Calculated properties

Q: What does PET-OMat-S (machine-learned potential) give for Al<sub>3</sub>InP<sub>3</sub>Sb in Pmm2, no. 25?
A: The formation enthalpy is -0.39 eV atom⁻¹.

Q: What does HSE06 give for LaLuP<sub>2</sub> in P4/mmm, no. 123?
A: The formation enthalpy is -1.69 eV atom⁻¹.

Task: estimate the r²SCAN result for In<sub>2</sub>SbBi in I-42d, no. 122 (remark: doubtful).
Answer: directionally averaged lattice thermal conductivity κ<sub>L</sub> at 300 K 5.345 W/(m K), in-plane (⊥ c) lattice thermal conductivity at 300 K 5.389 W/(m K), κ<sub>L</sub>,c(300 K) 5.258 W/(m K) and isotropic average of the lattice thermal conductivity tensor at 300 K in the absence of isotopic disorder 5.350 W/(m K)

Q: What does SevenNet-l3i5 (machine-learned potential) give for YNiZn<sub>4</sub> in R3m, no. 160 (remark: without LO-TO splitting)?
A: The highest phonon wavenumber at q = 0 (without LO–TO splitting) is 282 cm⁻¹.

Q: What does r²SCAN give for Mg<sub>3</sub>Cd<sub>2</sub>ZnSe<sub>6</sub> in P3m1, no. 156?
A: The lowest zone-centre optic mode frequency (negative when imaginary) is 25.13 cm⁻¹, the directionally averaged lattice thermal conductivity κ<sub>L</sub> at 300 K is 5.745 W/(m K), the in-plane (⊥ c) lattice thermal conductivity at 300 K is 6.853 W/(m K) and the isotropic average of the lattice thermal conductivity tensor at 300 K in the absence of isotopic disorder is 5.960 W/(m K).

Q: What does PBEsol give for NbW<sub>3</sub> in Immm, no. 71 (at 6 GPa)?
A: The DOS within ~0.2 eV of E<sub>F</sub> is 0.387 states/eV per atom and the Fermi-surface average of v<sub>F</sub> is 7.986 10⁵ m/s.

Task: estimate the PET-OMat-S (machine-learned potential) result for PbO2 in C2/m (+2% uniaxial strain along [010]).
Answer: average volume per atom 15.7 Å³/atom
When unstrained PbO2 (P42/mnm) is measured, the volume is 13.88 Å³/atom (diffraction).

Q: What does PBEsol give for Mg4LaCd in P4/mmm?
A: The lowest zone-centre optic mode frequency (negative when imaginary) is 64.50 cm⁻¹.

Task: estimate the r²SCAN result for zinc titanium nitride in I-42d, no. 122 (remark: without LO-TO splitting).
Answer: highest phonon wavenumber at q = 0 (without LO–TO splitting) 771 cm⁻¹

Q: What does PET-MAD-S 1.6 (machine-learned potential) give for Ga<sub>5</sub>N<sub>2</sub>AsSb<sub>2</sub> in Cm, no. 8?
A: The Voigt–Reuss–Hill shear modulus is 40.68 GPa, the VRH-averaged elastic modulus E is 103.9 GPa, the Poisson's ratio (Hill) is 0.278, the longitudinal acoustic velocity (polycrystalline average) is 4.705 km s⁻¹, the transverse sound velocity v<sub>t</sub> of the polycrystalline aggregate is 2.611 km s⁻¹ and the θ<sub>D</sub>^el is 322.6 K.

Q: What does r²SCAN give for Ni<sub>4</sub>Sn<sub>5</sub>Ge<sub>3</sub> in P-43m, no. 215 (+1.6% uniaxial strain along [001])?
A: The calculated density is 7.847 g/cc, the avg. NN distance r<sub>NN</sub> is 2.605 Å, the shortest Sn–neighbor distance in the first coordination shell is 2.574 Å, the longest Sn bond length in the first coordination shell is 2.666 Å and the average transverse strain is -0.446 %.

Q: What does PBEsol give for MnGaGe in Fmmm, no. 69?
A: The magnetization M is 0.54 Bohr magnetons per atom.
Experiment gives MnGaGe (Cu2Sb type, P4/nmm) a saturation moment per atom of 0.553 μB.

Q: What does PBEsol give for BaSr5Si2O10 in Fmm2 (-1.2% biaxial strain in the (001) plane)?
A: The lowest zone-centre optic mode frequency (negative when imaginary) is 40.88 cm⁻¹, the mean high-frequency relative permittivity is 3.616 and the mean long-wavelength refractive index is 1.901.

Task: estimate the r2SCAN0 result for Ga<sub>3</sub>AlPAs<sub>3</sub> in R3m, no. 160 (on the lattice of In3AlPAs3).
Answer: theoretical direct band gap 1.461 eV

Q: What does PET-OMat-S (machine-learned potential) give for WV<sub>2</sub>C<sub>3</sub> in Amm2, no. 38 (remark: without LO-TO splitting)?
A: The highest phonon wavenumber at q = 0 (without LO–TO splitting) is 610 cm⁻¹.

Task: estimate the rigid-ion Morse (force field) result for SrZrGe2O7 in C2.
Answer: Voigt–Reuss–Hill shear modulus 51.28 GPa, VRH-averaged elastic modulus E 136.1 GPa, Poisson's ratio (Hill) 0.327, longitudinal acoustic velocity (polycrystalline average) 6.566 km s⁻¹, transverse sound velocity v<sub>t</sub> of the polycrystalline aggregate 3.328 km s⁻¹ and θ<sub>D</sub>^el 458.4 K

Task: estimate the mBEEF result for La<sub>2</sub>GaAl<sub>2</sub>Ge in P-6m2, no. 187 (-0.5% biaxial strain in the (0001) plane).
Answer: DOS within ~0.2 eV of E<sub>F</sub> 0.406 states/eV per atom and average in-plane stress (σ<sub>xx</sub> + σ<sub>yy</sub>)/2 (tensile > 0) -0.927 GPa

Task: estimate the HSE06 result for Ti<sub>2</sub>VB<sub>6</sub> in P6/mmm, no. 191.
Answer: DOS within ~0.2 eV of E<sub>F</sub> 0.223 states/eV per atom

Q: What does HSE06+D3(BJ) give for diindium pentatelluride in C2/m, no. 12 (+2.25% uniaxial strain along [010], other dimensions held)?
A: The lowest zone-centre optic mode frequency (negative when imaginary) is -26.78 cm⁻¹.

Task: estimate the PBEsol result for PNO in Cc, no. 9.
Answer: average volume per atom 12.7 Å³/atom

Task: estimate the rev-vdW-DF2 result for CdZn<sub>5</sub>STe<sub>3</sub>Se<sub>2</sub> in Cm, no. 8.
Answer: formation enthalpy -0.59 eV atom⁻¹

Q: What does HSE12s give for W2AlC in P63/mmc (-0.75% biaxial strain in the (10-10) plane)?
A: The DOS within ~0.2 eV of E<sub>F</sub> is 0.444 states/eV per atom, the energy relative to the unstrained structure is 1.948 meV per atom and the average in-plane stress (σ<sub>xx</sub> + σ<sub>yy</sub>)/2 (tensile > 0) is -3.416 GPa.

Task: estimate the HSE06 result for NiCu<sub>2</sub>Al in I4/mmm, no. 139.
Answer: theoretical band-gap energy 0.00 eV

Q: What does PBEsol give for Rb<sub>2</sub>Ga<sub>2</sub>SeTe<sub>3</sub> in C2, no. 5?
A: The bulk modulus K is 20 GPa.